First-principles data

According to GGA-PBEsol, PtMn3 [#115] (-1.6% uniaxial strain along [100]) has a near-Fermi-level density of states (DOS, window half-width ≈ 0.4 eV) of 1.077 states/eV per atom, a largest local spin magnetic moment μ_spin of 2.594 μB, an energy relative to the unstrained structure of 1.647 meV/atom and a σ_uniaxial (tensile > 0) of -2.573 GPa. Experimentally, unstrained PtMn3 (cubic, Pm-3m) has an ordered moment of 3 μB (for Mn, 77 K).
According to PET-OMat-S (machine-learned potential), RuOsZr8 [#2] has a cell volume per atom of 20.8 A^3/atom.
At the HSE level, Mg2PN3 [#36] (+1.5% uniaxial strain along [001]) shows a lattice parameter a of 9.672 angstrom, a unit cell dimension b of 5.614 angstrom, a c of 4.763 angstrom, a crystal density of 3.123 g/cm^3, a nearest-neighbor distance averaged over all atoms of 1.773 angstrom and a shortest bond length from Mg to its first coordination sphere of 2.066 angstrom. In experiments on Mg2PN3 (Cmc21), a = 9.705 Å (powder X-ray diffraction, on the paper's own axes).
At the r²SCAN level, PtAgSr6 [#148] shows a near-Fermi-level density of states (DOS, window half-width ≈ 0.4 eV) of 0.745 states/eV per atom.